Cd1 Te2 Zn1 in P3m1, at 1.5 GPa
functional: bond-order (force field)
lowest optical phonon at the zone centre (negative if imaginary): 62.08 cm⁻¹

Al1 Ga1 N2 in Pmc2$_{1}$
functional: DFT-PBE
lowest optical phonon at the zone centre (negative if imaginary): 139.9 cm⁻¹
mean electronic relative permittivity: 5.158
long-wavelength refractive index (mean over directions): 2.271
measured: Al0.5Ga0.5N (alloy, P63mc): electronic permittivity = 4.4 (film, in the basal plane, infrared ellipsometry)

rhombohedral lithium niobate in R3c, +1.6% uniaxial strain along [11-20]
functional: DFT-PBE
lowest optical phonon at the zone centre (negative if imaginary): 139.5 cm⁻¹

Cd1 Mg1 S3 Zn1 in P3m1
functional: PET-OMAD-S (machine-learned potential)
lowest optical phonon at the zone centre (negative if imaginary): 49.99 cm⁻¹

2H-aluminum nitride, +0.8% biaxial strain in the (10-10) plane
functional: DFT-PBEsol
lowest optical phonon at the zone centre (negative if imaginary): 232.7 cm⁻¹
mean electronic relative permittivity: 4.588
measured: unstrained AlN (P63mc): electronic permittivity = 4.6

Br1 I1 K1 Rb1 in P4/mmm, +3.6% biaxial strain in the (001) plane
functional: DFT-PBE
lowest optical phonon at the zone centre (negative if imaginary): 27.44 cm⁻¹
mean electronic relative permittivity: 2.536
long-wavelength refractive index (mean over directions): 1.593
birefringence (extraordinary less ordinary index): 0.009

Hf2GeO6 in P-3m1
functional: MACE-MPA-0 (machine-learned potential)
lowest optical phonon at the zone centre (negative if imaginary): -89.48 cm⁻¹

Ge1 Si5 in Imm2, at 2 GPa
functional: DFT (LDA)
lowest optical phonon at the zone centre (negative if imaginary): 115.8 cm⁻¹